Computed values

## NaLuRuH$_6$ (F$\bar{4}$3m, no. 216)
HISS+SOC results
calculated minimum direct band gap: 4.738 eV

## Hf$_3$SSe$_4$Te (P3m1, no. 156), +1% uniaxial strain along [11-20]
vdW-DF3-opt1 results
DOS near E$_F$ (about ±0.2 eV): 0.190 states/eV per atom

## Al$_3$BN$_2$P$_2$ (P$\bar{4}$m2, no. 115), +0.8% biaxial strain in the (001) plane
TPSS results
E(ε) − E(0): 1.083 meV/atom
average in-plane stress (tensile positive): 1.696 GPa

## Mg2SeTe (I-42d)
DFT (LDA) results
mean atomic volume: 29.3 Å³ per atom

## MgLu$_2$HfO$_6$ (R$\bar{3}$, no. 148)
PET-OMAD-S (machine-learned potential) results
C$_{44}$: 73.22 GPa
ν$_{VRH}$: 0.228
isotropic aggregate V$_P$: 5.288 km/s
polycrystalline shear wave velocity: 3.138 km/s
elastic Debye temperature θ$_D$: 444.8 K

## MnGaGe (P4/nmm), -3.6% biaxial strain in the (100) plane
rVV10 results
net magnetization: 0.57 μ_B/atom
experiment: unstrained MnGaGe (P4/nmm): net moment = 0.553 μB/atom (at 4.2 K, from the saturation magnetisation)

## SbSO (I4/mmm, no. 139)
PET-MAD-S 1.6 (machine-learned potential) results
remark: without LO-TO splitting
maximum zone-center phonon frequency (no LO-TO splitting): 532 cm⁻¹

## GaAl3N4 (R-3m), +0.75% uniaxial strain along [1-100]
DFT (PBEsol) results
remark: without LO-TO splitting
maximum zone-center phonon frequency (no LO-TO splitting): 802 cm⁻¹

## GaAl$_4$N$_5$ (I$\bar{4}$, no. 82)
optPBE-vdW results
hole effective mass (harmonic mean over directions): 0.631 m0

## Ge$_3$Si$_{11}$ (R3m, no. 160), +0.8% uniaxial strain along [1-100]
Tersoff (force field) results
E(ε) − E(0): 0.580 meV/atom
uniaxial normal stress (compression negative): 1.134 GPa

## Rb$_2$AgNbO$_4$ (I$\bar{4}$, no. 82)
DFT (r2SCAN) results
remark: doubtful
hole effective mass (harmonic mean over directions): 3.664 m0

## AgGaTe$_2$ (P1, no. 1)
DFT (PBEsol) results
remark: doubtful: differences from other cells or methods may come from unequal k-meshes, smearings or other settings
highest Γ-point phonon frequency of the simulation cell: 235.2 cm⁻¹

## Hf2TiTe6 (P-3m1), +1% biaxial strain in the (0001) plane
r²SCAN+D3(BJ) results
strain along the (0001) plane normal: -0.629 %

## NaRhF6 (R-3)
SevenNet-l3i5 (machine-learned potential) results
remark: without LO-TO splitting
maximum zone-center phonon frequency (no LO-TO splitting): 583 cm⁻¹

## CoRhSi$_4$ (I422, no. 97)
DFT (r2SCAN) results
mean atomic volume: 13.0 Å³ per atom

## K$_2$TeBr$_3$Cl$_3$ (Cm, no. 8)
DFT (r2SCAN) results
wavenumber of the lowest-lying optical phonon at the Brillouin zone centre (negative if imaginary): -26.32 cm⁻¹
mean clamped-ion dielectric constant: 3.461
isotropically averaged refractive index n(λ → ∞): 1.860

## Nb$_{10}$FeRe (I4/mmm, no. 139)
r²SCAN+rVV10 results
mean atomic volume: 17.0 Å³ per atom

## TiS$_2$ (C2/m, no. 12), on the lattice of ZrS2
DFT (r2SCAN) results
calculated minimum direct band gap: 0.541 eV

## HfIrBi (F$\bar{4}$3m, no. 216), on the lattice of HfCoBi
sX-LDA results
calculated energy band gap: 1.10 eV

## SrPd$_2$Ge$_2$ (I4/mmm, no. 139)
hybrid DFT (HSE06) results
calculated energy band gap: 0.00 eV
experiment: band gap = 0 eV (ThCr2Si2 type, a metal, no gap)

## MgZr$_2$Au (P4mm, no. 99)
DFT (PBEsol) results
electrical resistivity at 300 K: 29.2 μΩ·cm

## Hf3RuZn2 (P4/mmm)
DFT (PBEsol) results
C$_{33}$: 179.4 GPa
C$_{44}$: 81.77 GPa
Drude plasma energy ħω_p averaged over directions: 2.350 eV
basal-plane Drude plasma energy ħω_p: 2.270 eV
Drude plasma frequency for light polarized along c: 2.503 eV
orientation-averaged ρλ product: 36.39 10⁻¹⁶ Ω m²

## C49 TiSi2 (Cmcm), +1.5% uniaxial strain along [001]
DFT (r2SCAN) results
calculated energy band gap: 0.00 eV
experiment: unstrained TiSi2 (C49, Cmcm): band gap = 0 eV (metallic, no gap)

## Ba$_2$InO$_3$F (P4/nmm, no. 129), +1% biaxial strain in the (001) plane
DFT (LDA) results
calculated minimum direct band gap: 2.637 eV

## Ti$_2$SnS$_3$Se$_3$ (P3m1, no. 156)
rVV10 results
C$_{33}$: 39.25 GPa
C$_{44}$: 10.54 GPa
ν$_{VRH}$: 0.258

## VW (Fd$\bar{3}$m, no. 227), on the lattice of TaW
DFT (PBEsol) results
calculated energy band gap: 0.00 eV

## BaPdO$_3$ (C2/m, no. 12)
DFT (PBEsol) results
Voigt–Reuss–Hill shear modulus: 30.80 GPa
Young's modulus (Voigt–Reuss–Hill average): 82.20 GPa
energy relative to the P63mc phase: 0.75 meV/atom
ν$_{VRH}$: 0.335
isotropic aggregate V$_P$: 4.323 km/s

## ScInBiO$_2$ (I4mm, no. 107), +2.4% biaxial strain in the (001) plane
vdW-DF results
calculated energy band gap: 0.00 eV

## La$_2$Si$_3$ (Imm2, no. 44)
DFT (PBEsol) results
DOS near E$_F$ (about ±0.2 eV): 0.376 states/eV per atom
Drude plasma energy ħω_p averaged over directions: 1.688 eV

## Sc$_5$AlN$_6$ (P$\bar{3}$m1, no. 164)
PET-OMAD-S (machine-learned potential) results
mean atomic volume: 10.7 Å³ per atom

## Ti$_3$Ni$_2$Au$_3$ (P$\bar{6}$2m, no. 189)
DFT (PBEsol) results
heat of formation: -0.48 eV atom⁻¹

## LiGeNO (Pmmn)
DFT (PBEsol) results
wavenumber of the lowest-lying optical phonon at the Brillouin zone centre (negative if imaginary): 182.7 cm⁻¹